First-principles data

RPBE predicts that NiAs-type IrTe (compare: mixture) has a GGA-RPBE energy gap of 0.00 eV.
RPBE predicts that TiGe2 in Cmcm (compare: mixture) has a GGA-RPBE energy gap of 0.00 eV. In the lab, TiGe2 (Fddd) shows a band gap of 0 eV (metallic, no gap).
RPBE predicts that SrAg4Sb2 (strontium silver antimonide) in R-3m (compare: mixture) has a GGA-RPBE energy gap of 0.00 eV.
RPBE gives Hf3Ni3Sb4 (hafnium nickel antimonide) in I-43d (compare: mixture) a GGA-RPBE energy gap of 0.57 eV.
RPBE predicts that cobalt diphosphide (CoP2) in Pnnm (compare: structure) has a GGA-RPBE energy gap of 0.00 eV. Measurements on CoP2 (P21/c) find a band gap of 0.34 eV (powder, temperature dependence of resistivity).
RPBE gives WTcIr2 intermetallic in Pmm2 (compare: structure) a GGA-RPBE energy gap of 0.00 eV.